Simulation summary

| Formula | Space group | Case | Method | Calculated Eg (direct) [eV] | experiment |
|---|---|---|---|---|---|
| CdBiS2Cl | C2/m | (010) surface, 7.9 Å film | DFT (r2SCAN) | 2.421 | - |
| AgNCO | P2_1/m | sheet, 1 layer thick | HSE06+D3 | 5.127 | - |
| SrAsH | P2_1/m | (1 1 0) slab, 15.8 Å slab | BEEF-vdW | 0.861 | - |
| YAgSe2 | P-3m1 | (10-10) slab, 13.9 Å slab | hybrid DFT (HSE06) | 1.827 | - |
| Ca2CdO3 | P-3m1 | (10-10) slab, 11.7 Å slab | DFT (PBEsol) | 0.956 | - |
| Ga3BN2P2 | P3m1 | (11-20) slab, 8.3 Å slab | MGGAC | 1.453 | - |
| Cd5Se4Te | I-4 | (1 0 0) slab, 14.6 Å slab | HSE03 | 1.393 | CdSe0.8Te0.2 (alloy, P63mc): band gap = 1.56 eV (film, optical absorption) |
| Cs2AgAuCl2Br4 | I4/mmm | (100) surface, 3.8 Å film | DFT (r2SCAN) | 1.303 | - |
| Zn5SeTe4 | Cm | (0 1 0) slab, 8.5 Å slab | DFT (PBEsol) | 1.843 | - |
| MgCdZnTe3 | Imm2 | (0 1 0) slab, 4.5 Å slab | HISS | 3.290 | - |
| tetragonal scheelite BiVO4 | I41/a | (101) surface, 14.0 Å film | HISS | 4.137 | - |
| FrCuO2 | Cmcm | (1 0 0) slab, 5.5 Å slab | hybrid DFT (HSE06) | 3.374 | - |
| Y3Sc2AlN6 | C2/m | (010) surface, 9.8 Å film | HISS | 2.225 | - |
| RaSr2S3 | P-3m1 | (10-10) slab, 11.3 Å slab | HISS | 1.719 | - |
| InTaOBr4 | C2 | - | DFT-LDA | 1.206 | - |
| Sn2HfF8 | C2/m | sheet, 1 layer | WC | 5.112 | - |